We ran DFT-PBEsol on TiNa₂O₃ (space group No. 15) (+1% uniaxial strain along [001]) and found that its hole effective mass (harmonic mean over directions) is 1.428 m_e, its ΔE vs. the undeformed cell is 0.581 meV per atom and its uniaxial stress (tension positive) is 1.659 GPa.
We ran PBE+D3 on GaIn₂SeS₃ (space group No. 156) (at 4.5 GPa) and found that its V/N is 23 Å³ per atom.
When SnZnIn₂O₄ (space group No. 164) is calculated with DFT-PBEsol, the V/N is 16 Å³ per atom.
When magnesium metasilicate (space group No. 12) is calculated with rigid-ion Morse (force field), the lowest zone-centre optic mode frequency (negative when imaginary) is -166.8 cm⁻¹.
When InGe (space group P63/mmc) is calculated with DFT-PBEsol, the ΔH_f is 0.2 eV atom⁻¹.
We ran DFT (LDA) on Ga₂In₂NAs₃ (space group No. 6) (-0.5% biaxial strain in the (100) plane) and found that its ΔE vs. the undeformed cell is 0.517 meV per atom and its direction-averaged in-plane stress σ_ip (positive for tension) is -0.776 GPa.
We ran DFT-PBE on Zn₃SSeTe (space group No. 156) (+1.5% biaxial strain in the (0001) plane) and found that its lattice parameter a is 4.158 Å, its lattice constant c is 9.952 Å, its crystallographic density D_x is 4.844 g/cc, its nearest-neighbor distance averaged over all atoms is 2.467 Å, its smallest first-neighbour distance of zinc is 2.350 Å and its distance from Zn to its farthest first-shell neighbor is 2.662 Å.
When a two-dimensional structure of MoNbSe₄ is calculated with optB88-vdW (remark: doubtful: it includes the strain energy of another functional's geometry), the ΔH_f is -0.7 eV atom⁻¹.
We ran DFT-PBE on Au₄Cr (space group No. 87) (+1% uniaxial strain along [100], other dimensions held) and found that its magnetization M is 0.8 μ_B/atom.
We ran DFT-PBEsol on aluminum phosphate (space group No. 82) (-2% biaxial strain in the (001) plane) and found that its lowest zone-centre optic mode frequency (negative when imaginary) is 128.1 cm⁻¹, its mean high-frequency relative permittivity is 2.207, its long-wavelength index of refraction (isotropic average) is 1.486 and its refractive index difference n_e − n_o is 0.009. When unstrained AlPO4 (P3221) is measured, the electronic permittivity is 2.35 (along c, optical value quoted from Weber's handbook). When unstrained AlPO4 (berlinite, P3121) is measured, the refractive index is 1.524 (at 589 nm).
We ran DFT-PBE on Co₃Fe₂Ta₅C₅ (space group No. 59) and found that its magnetization M is 0.1 μ_B/atom.
When spinel zinc orthostannate is calculated with DFT-PBE, the computed VBM–CBM gap is 0.7 eV.
When rock-salt gallium nitride (space group No. 225) (-1.5% biaxial strain in the (001) plane) is calculated with HSE06@PBE, the computed minimum vertical band gap is 3.416 eV. As measured, unstrained GaN (P63mc) has a band gap of 3.5 eV (bulk).
When HgSr (space group No. 221) is calculated with DFT-PBE, the lattice parameter a is 4.019 Å, the crystallographic density D_x is 7.370 g/cc and the nearest-neighbor distance averaged over all atoms is 3.481 Å. Experimentally, HgSr (Pm-3m) has a = 3.955 Å.
When ZnHf₃ (space group No. 25) (on the lattice of Ti3Zn) is calculated with revTPSS, the mean density of states in a window of roughly ±0.2 eV centred on E_F is 0.701 states/eV per atom and the average band velocity magnitude at E_F is 2.987 10⁵ m/s.
When Cu₃GdS₃ (space group No. 148) is calculated with PBE+U, the magnetization M is 1.0 μ_B/atom.